Calculated properties

crystal & symmetry & case & method & remark & total magnetic moment per atom [μ_B/atom] & experimental value \\
\hline
Ti$_{4}$CrN$_{5}$ & I4/mmm, #139 & - & HSE06 & - & 0.21 & - \\
tetragonal rutile vanadium dioxide & - & - & PBEsol+SOC & - & 0.33 & - \\
Mn4GaC2As & P-6m2 & at 1.5 GPa & PBEsol & - & 0.80 & - \\
Mn3Si4 & I4/mmm & spins alternating (110) planes & MS-B86bl & - & 0.00 & - \\
ScNiO$_{3}$ & Pnma, #62 & spins ferromagnetic & PBEsol & - & 0.18 & - \\
Ti$_{2}$FePd$_{9}$ & P4/mmm, #123 & +1.5% shear strain between [001] and [100] & r²SCAN & - & 0.38 & - \\
CoCu$_{3}$ & Cmcm, #63 & spins up-up-down-down & HISS & - & 0.00 & - \\
MoVPt$_{2}$Se$_{8}$ & P2/m, #10 & - & rVV10 & - & 0.13 & - \\
monoclinic gadolinium niobate & - & - & DD-PBE0 & - & 1.17 & - \\
HfVS$_{3}$Te & P3m1, #156 & -3% biaxial strain in the (0001) plane & PBEsol & - & 0.17 & - \\
BaCo$_{6}$As$_{2}$ & P4/mmm, #123 & - & PBEsol & - & 0.75 & - \\
Cu2MnGeS4 & I-42m & +2% biaxial strain in the (001) plane & HSE06 & - & 0.62 & - \\
Co$_{3}$PtNi$_{2}$ & P3m1, #156 & - & r²SCAN & - & 1.20 & - \\
Ti$_{3}$Nb$_{3}$Pb$_{2}$ & R32, #155 & - & PBEsol+SOC & - & 0.08 & - \\
ZrNi8 & I4/mmm & - & PBEsol+SOC & - & 0.20 & - \\
C2CuN2Se2 & C2/m & - & r2SCAN+D4 & - & 0.09 & - \\
Co$_{3}$Ni & Pm$\bar{3}$m, #221 & at 8 GPa & mBEEF & doubtful: the cells may be in different spin or electronic states, so their differences needn't come from the stated change & 1.55 & - \\
Cr3Au5 & Cmmm & - & PBEsol & not the ground state & 1.51 & - \\
MnPtTe & R3m, #160 & - & LDA & - & 0.00 & - \\
InMnGaCl$_{6}$ & P312, #149 & - & HSE06 & - & 0.56 & - \\
ordered MnSe$_{0.5}$Te$_{0.5}$ & P3m1, #156 & on the lattice of Cd2SeTe & HISS & - & 2.50 & - \\
PrSCl & P4/nmm & - & LDA & - & 0.67 & - \\
Fe$_{3}$Pd$_{3}$Mn$_{2}$ & Pmmm, #47 & - & BEEF-vdW & not the ground state & 2.07 & - \\
Pd8Ni3Pt & P1 & -0.8% uniaxial strain along [100] & PBEsol & - & 0.46 & - \\
full-Heusler MnCo$_{2}$Al & - & - & v2-sregTM & - & 1.00 & saturation moment per atom 1.018 μB \\
CsMnSb & P4/nmm & - & TASK & - & 0.00 & - \\
MnCo$_{7}$ & Fm$\bar{3}$m, #225 & - & MGGAC & - & 1.91 & - \\
O (oxygen) & P4$_{1}$2$_{1}$2, #92 & at 4 GPa & PBEsol+D3 & - & 1.00 & - \\
MnCo4Ga3 & Pmmm & +0.8% biaxial strain in the (100) plane & r²SCAN & doubtful & 0.63 & - \\
CsFeI$_{3}$ & P6$_{3}$/mmc, #194 & spins ferromagnetic & r²SCAN & - & 0.80 & - \\
ZrCo3 & Pm-3m & on the lattice of ZrIr3 & AM05 & - & 0.68 & - \\
Be5Fe & F-43m & spins ferromagnetic & N12-SX & - & 0.30 & - \\